- hexagonal lutetium(III) oxide: revPBE+D3 atomic volume 13.0 Å^3/atom; vs experiment: Lu2O3 (I213): volume = 13.94 Å³/atom (diffraction)
- HfSn3O8 (space group No. 65): optB88-vdW directionally averaged hole effective mass (harmonic mean) 1.672 m₀
- Nb2CrSi6 (space group No. 21): MACE-MPA-0 (machine-learned potential) compression modulus 207 GPa
- Zn4GeSiO8 (space group I-4), +1.5% uniaxial strain along [001]: HSE06@PBE calculated E_g (direct) 4.330 eV
- ScLuTi2O6 (space group No. 164), +2.4% biaxial strain in the (10-10) plane, other dimensions held: GGA-PBE magnetization M 0.12 Bohr magnetons per atom
- GeSiO4 (space group Cmmm), +2% uniaxial strain along [100]: GGA-PBEsol calculated E_g (direct) 2.934 eV
- SnGe5 (space group No. 156), at 6 GPa: GFN1-xTB (tight binding) atomic volume 23.7 Å^3/atom
- PtNiGe2 (space group No. 31), +0.5% biaxial strain in the (001) plane: r2SCAN+rVV10 density of states within about 0.2 eV of the Fermi energy 0.309 states/eV per atom
- Zn2NBr, sheet, -1% biaxial strain in its plane: GGA-PBE average nearest-neighbor distance 2.100 angstrom, thickness t measured between outermost atomic centres 3.694 angstrom, d_min(Zn–first shell) 1.905 angstrom, maximum distance from Zn to its first-shell neighbors 2.032 angstrom
- KCdCO3F (space group No. 187): r2SCAN meta-GGA calculated E_g (direct) 2.680 eV; vs experiment: optical gap = 5.11 eV (powder, diffuse reflectance)
- V3In2N (space group P4132): PET-OMat-S (machine-learned potential) formation energy per atom -0.13 eV atom⁻¹
- tetragonal yttrium dicarbide (space group No. 139), +1% biaxial strain in the (100) plane: MACE-MPA-0 (machine-learned potential) atomic volume 14.2 Å^3/atom; vs experiment: unstrained YC2 (I4/mmm): volume = 13.95 Å³/atom (diffraction)
- TiNbCo4 (space group No. 216): rSCAN density of states within about 0.2 eV of the Fermi energy 1.395 states/eV per atom
- InNO4 (space group No. 152): MACE-MPA-0 (machine-learned potential) compression modulus 103 GPa
- ordered K0.5Na0.5Pt2Se1.5S1.5 (space group No. 8), -1.6% biaxial strain in the (001) plane: GGA-PBE a-axis length 12.51 angstrom, cell parameter along the b axis 7.205 angstrom, c 7.656 angstrom, mass per unit volume 6.827 g/cm³, average nearest-neighbor distance 2.511 angstrom, d_min(Na–first shell) 3.044 angstrom
- MgAl (space group No. 166): WC atomic volume 19.3 Å^3/atom
- La2FeAlO6 (space group No. 148): r2SCAN meta-GGA (remark: not the ground state) max. atomic spin moment m_s 4.105 μ_B
- CdPbO2, freestanding sheet, +1% biaxial strain in its plane: PBE+D3 (remark: doubtful) ionisation energy 3.97 eV
- ScCuS2 (space group No. 156): r2SCAN meta-GGA calculated energy band gap 1.20 eV; vs experiment: band gap = 1.8 eV (optical absorption)
- AlWMo (space group No. 44), at 16 GPa: GGA-PBEsol calculated energy band gap 0.00 eV
- RhCo4 (space group No. 139): GGA-PBEsol density of states within about 0.2 eV of the Fermi energy 1.321 states/eV per atom, spin polarization ratio near the Fermi energy -41.05 %, max. atomic spin moment m_s 1.660 μ_B
- MnFeCo3Ni3 (space group No. 115): GGA-PBEsol density of states within about 0.2 eV of the Fermi energy 1.154 states/eV per atom, spin polarization ratio near the Fermi energy -0.83 %, max. atomic spin moment m_s 2.730 μ_B
- MgZnO2 (space group P-4m2), -1.5% biaxial strain in the (001) plane: rigid-ion Morse (force field) strain energy 1.266 meV per atom, average in-plane stress (tensile positive) -1.186 GPa
- stishovite (SiO2) (space group P42/mnm), +4.5% uniaxial strain along [110]: PBE0@PBE calculated energy band gap 7.80 eV; vs experiment: unstrained SiO2 (P42/mnm): optical gap = 8.75 eV (single crystal, 290 K, optical absorption threshold)